DFT results

LDA run on rhombohedral BiFeO3 in R3c, +3% axial strain along [0001] at fixed cross-section (remark: not the ground state) finished: magnetic moment = 0.89 Bohr magnetons per atom [experiment: BiFeO3 (perovskite): saturation moment per atom 0.01 μB (in a saturating field, 5 K, weak ferromagnetism of canted antiferromagnet, epitaxial film, SQUID magnetometry)]
LDA run on In2O in Pn-3m finished: density of states within about 0.2 eV of the Fermi energy = 0.531 states/eV per atom
PBEsol run on Ru4IrCu3Al6 in Amm2, sheared by +4.5% between the [001] and [010] axes finished: density of states within about 0.4 eV of the Fermi energy = 0.502 states/eV per atom, E_strain = 4.605 meV per atom, shear stress τ = 2.438 GPa
PBE+D3(BJ) run on ordered GaSe0.75S0.25 in P3m1 finished: crystal density = 4.814 g cm⁻³, average nearest-neighbour interatomic distance = 2.436 Å, lattice parameter along the a axis = 3.727 Å, lattice parameter c = 15.71 Å, ⟨dNN⟩ (Ga site, 4-fold coordination) = 2.444 Å
PBE run on CaZrPd4P4 in C2/m, ε_biax = -0.5% in the (100) plane finished: density of states within about 0.2 eV of the Fermi energy = 0.345 states/eV per atom, E_strain = 0.390 meV per atom, mean biaxial stress (tension positive) = -0.697 GPa
Tersoff (force field) run on ordered Ge0.25Si0.75 in Pmc2_1 finished: minimum optical phonon frequency ω_min at the Γ point (imaginary modes negative) = 120.9 1/cm
PBEsol run on ordered Hf0.5Ti0.5N in P4/mmm, ε_biax = +1% in the (100) plane finished: V/N = 10.6 Å^3/atom
PBE run on rock-salt ZnTe finished: V/N = 24.4 Å^3/atom [experiment: ZnTe (F-43m): volume 28.22 Å³/atom (diffraction)]